First-principles data

When trigonal Y-Ag-Ir compound Y₃Ag₂Ir in P-3m1 is calculated with revTPSS, the calculated bandgap energy is 0.00 eV.

We ran DFT-LDA on tetragonal AlIn₂N₂P in I-4m2 and found that its electronic density of states near the Fermi level (within about 0.2 eV) is 0.083 states/eV per atom.

When In3GaSb4 in P-43m is calculated with r2SCANh, the calculated bandgap energy is 0.60 eV.

We ran vdW-DF-cx on cubic Ni-Cu compound NiCu₃ in Pm-3m and found that its volume per atom is 11.1 Å3/atom.

When K2PtBr4 in P4/mmm (-1% biaxial strain in the (001) plane) is calculated with HSE06@PBE, the calculated lowest direct band-gap energy E_dir is 2.780 eV.

When hexagonal Mo-Al compound MoAl₂ in P6/mmm is calculated with r2SCAN+SOC, the formation energy from the elements is -0.17 eV atom⁻¹.

We ran DFT (PBEsol) on trigonal AlWCN in P3m1 (remark: without LO-TO splitting) and found that its highest phonon wavenumber at q = 0 (without LO–TO splitting) is 760 cm-1.

When tetragonal Ti-Ag-Ga compound TiAgGa₂ in I-4m2 is calculated with DFT (PBE), the electronic density of states near the Fermi level (within about 0.2 eV) is 0.744 states/eV per atom and the ⟨v_F⟩ is 3.983 10⁵ m/s.

When hexagonal BaScGeH in P-6m2 is calculated with r2SCAN meta-GGA, the formation energy from the elements is -0.67 eV atom⁻¹.

When tetragonal platinous sulfide in P4₂/mmc is calculated with HSEsol, the calculated bandgap energy is 1.60 eV. In experiments on it, the band gap is 0.64 eV (tetragonal, B17, polycrystal, thermal gap, p-type).

When tetragonal ordered Ga₀.₅Al₀.₅Sb in I-42d is calculated with PET-OMAD-S (machine-learned potential), the formation energy from the elements is -0.12 eV atom⁻¹.

When trigonal Co-Cu-Al compound CoCuAl₃ in P3m1 is calculated with SevenNet-0 (machine-learned potential), the Hill-averaged shear modulus G_H is 40.71 GPa, the VRH-averaged elastic modulus E is 109.8 GPa, the elastic constant C11 is 171.4 GPa, the elastic constant C12 is 98.62 GPa, the elastic constant C13 is 84.77 GPa and the elastic constant C33 is 212.7 GPa.

When AuAg2Sn in P-3m1 is calculated with PET-MAD-S 1.6 (machine-learned potential), the lowest optical phonon frequency at Γ (imaginary shown as negative) is 39.43 cm-1.

When rhombohedral potassium metaniobate in R3m ((0001) biaxial strain, ε = -0.75%) is calculated with DFT (PBEsol), the E_strain is 1.515 meV per atom and the average of the two in-plane principal stresses (tension taken as positive) is -2.257 GPa.

When AlB2-type hafnium diboride is calculated with PW91, the formation energy from the elements is -1.00 eV atom⁻¹. In the lab, it shows a formation enthalpy of -336.6 kJ/mol (hexagonal, 298 K).

We ran SevenNet-0 (machine-learned potential) on tetragonal NiSi₃P₄ in I-42m ((001) biaxial strain, ε = +2%) and found that its volume per atom is 17.8 Å3/atom. When unstrained NiSi3P4 (I-42m) is measured, the volume is 17.22 Å³/atom (diffraction).

When trigonal ordered Ge₀.₂₅Si₀.₇₅ in P3m1 ((0001) biaxial strain, ε = -1%) is calculated with r2SCAN meta-GGA, the volume per atom is 20.3 Å3/atom.

When fcc gold (pressurized to 2 GPa) is calculated with r2SCAN meta-GGA, the electronic density of states near the Fermi level (within about 0.2 eV) is 0.268 states/eV per atom, the ⟨v_F⟩ is 14.27 10⁵ m/s, the directionally averaged bare plasma frequency is 9.195 eV and the orientation-averaged ρλ product is 8.447 10⁻¹⁶ Ω m². In experiments on Au (Fm-3m) at ambient pressure, the plasma energy is 9.01 eV (unscreened Drude value).

We ran LDA+SOC on trigonal magnesium beryllium selenide (MgBeSe₂) in P3m1 and found that its effective mass of electrons is 0.21 m_0.

We ran MACE-MPA-0 (machine-learned potential) on Os in P63/mmc and found that its elastic constant C44 is 260.5 GPa, its ν_H is 0.221, its polycrystalline longitudinal sound velocity is 6.103 km s⁻¹, its transverse wave speed c_T in a polycrystalline solid is 3.651 km s⁻¹ and its θ_D^el is 496.3 K. When Os (P63/mmc) is measured, the C44 is 259.2 GPa (single crystal, 300 K), the Poisson's ratio is 0.25 (hcp, 298 K, annealed), the longitudinal speed of sound is 5750 m/s (polycrystal, 293 K), the transverse speed of sound is 3340 m/s (hcp) and the Debye temperature is 500 K (0 K).

We ran r2SCAN meta-GGA on CsCl-type IrGa in Pm-3m and found that its volume per atom is 13.9 Å3/atom. Experimentally, IrGa (Pm-3m) has a volume of 13.55 Å³/atom (diffraction).

When L12 ZrIr₃ in Pm-3m is calculated with DFT (PBEsol), the electronic density of states near the Fermi level (within about 0.2 eV) is 0.691 states/eV per atom, the ⟨v_F⟩ is 5.212 10⁵ m/s, the Hill-averaged shear modulus G_H is 166.5 GPa, the VRH-averaged elastic modulus E is 421.1 GPa, the elastic constant C11 is 444.8 GPa and the elastic constant C12 is 224.9 GPa.

We ran PET-OMAD-S (machine-learned potential) on tetragonal indium aluminum nitride (InAl₂N₃) in I-4m2 and found that its compression modulus is 173 GPa.

We ran DFT (PBEsol) on hexagonal zirconium ruthenium carbide (Zr₂RuC) in P6₃/mmc and found that its volume per atom is 15.2 Å3/atom.

We ran DFT (PBEsol) on fluorite-type platinum dialuminide (+4.5% equibiaxial strain in (110), other strain components zero) and found that its electronic density of states near the Fermi level (within about 0.2 eV) is 0.415 states/eV per atom, its ⟨v_F⟩ is 9.544 10⁵ m/s, its directionally averaged bare plasma frequency is 7.681 eV, its orientation-averaged ρλ product is 8.604 10⁻¹⁶ Ω m² and its average of the two in-plane principal stresses (tension taken as positive) is 11.02 GPa.

When cubic diamond (carbon) (ε = +1.6% along [001], all other strain components zero) is calculated with DFT (PBEsol), the lowest optical phonon frequency at Γ (imaginary shown as negative) is 1283 cm-1.

We ran SCC-DFTB (tight binding) on 4H-metallic silver in P6₃/mmc and found that its electronic density of states near the Fermi level (within about 0.2 eV) is 0.345 states/eV per atom and its ⟨v_F⟩ is 11.29 10⁵ m/s.

When half-Heusler HfPtGe ((110) biaxial strain, ε = -1%) is calculated with DFT (PBEsol), the volume per atom is 18.8 Å3/atom.

When cubic Au-Cu-Al compound AuCuAl in F-43m is calculated with DFT-LDA, the formation energy from the elements is -0.13 eV atom⁻¹.

We ran GW (G0W0 from PBE) on cubic ordered In₀.₂₅Al₀.₇₅Sb in P-43m and found that its calculated bandgap energy is 1.38 eV.

We ran WC on cubic caesium auride in Pm-3m ((110) biaxial strain, ε = -1.2%) (remark: doubtful) and found that its effective mass of electrons is 0.20 m_0.

When tetragonal Ti-Rh-Al compound TiRhAl₂ in P4/mmm is calculated with DFT (PBEsol), the cell length a is 3.878 Å, the unit-cell parameter c is 3.870 Å, the density is 5.842 g/cm3 and the ⟨d_NN⟩ is 2.739 Å.